## MnLi3F7 [R3m]
r2SCAN+U results
mean atomic volume: 12.5 Å³ per atom

## K4PtO2 [R-3m]
HSE06 results
mean atomic volume: 21.6 Å³ per atom

## plumbous oxide [Pbcm]
PBE results
mean atomic volume: 22.4 Å³ per atom
experiment: volume 19.08 Å³/atom (diffraction)

## MoTiB3 [Cmcm]
r2SCAN results
mean atomic volume: 9.2 Å³ per atom

## AlRhTh [Pnma]
r2SCAN results
mean atomic volume: 20.6 Å³ per atom

## CuAgK2F6 [P21/m]
r2SCAN results
mean atomic volume: 14.6 Å³ per atom

## L12 Zn3Ti
r2SCAN results
mean atomic volume: 14.6 Å³ per atom
experiment: volume 15.20 Å³/atom (diffraction)

## AlBeNbH8 [P-42m]
r2SCAN results
mean atomic volume: 8.8 Å³ per atom

## cobalt orthotellurate [R3]
r2SCAN results
mean atomic volume: 10.7 Å³ per atom
experiment: Co3TeO6 (C2/c): volume 11.28 Å³/atom (292 K, diffraction)

## Be7NiC2 [I4/mmm]
r2SCAN results
mean atomic volume: 7.4 Å³ per atom

## Ba2Ge [P-62m]
r2SCAN+rVV10 results
mean atomic volume: 37.8 Å³ per atom
experiment: Ba2Ge (Pnma): volume 38.42 Å³/atom (diffraction)

## CrAlNaF6 [Pc]
PBE+U results
mean atomic volume: 12.4 Å³ per atom

## Ga12PtY4 [Im-3m]
r2SCAN results
mean atomic volume: 18.5 Å³ per atom

## zirconium(III) chloride [P63/mcm]
r2SCAN+rVV10 results
mean atomic volume: 26.2 Å³ per atom
experiment: ZrCl3 (C2/m): volume 40.84 Å³/atom (diffraction)

## K2COS2·2H2O [P1]
r2SCAN results
mean atomic volume: 15.3 Å³ per atom

## TaSrNaO4 [P4/nmm]
HSE06 results
mean atomic volume: 14.0 Å³ per atom

## ZnCu3Ni5Mn [Cm]
r2SCAN results
mean atomic volume: 11.2 Å³ per atom

## W2Li3N4 [R-3m]
r2SCAN results
mean atomic volume: 9.9 Å³ per atom

## Cr5RbTe8 [C2/m]
r2SCAN results
mean atomic volume: 27.9 Å³ per atom

## Al9O3N7 [R3m]
r2SCAN results
mean atomic volume: 10.0 Å³ per atom

## V8O9 [Cm]
r2SCAN+U results
mean atomic volume: 10.2 Å³ per atom

## Th6Y2C [I4/mmm]
r2SCAN+rVV10 results
mean atomic volume: 29.6 Å³ per atom

## CoNiBa4N4 [P4/mmm]
PBE results
mean atomic volume: 21.6 Å³ per atom

## AuTbGe [P63mc]
PBE results
mean atomic volume: 21.4 Å³ per atom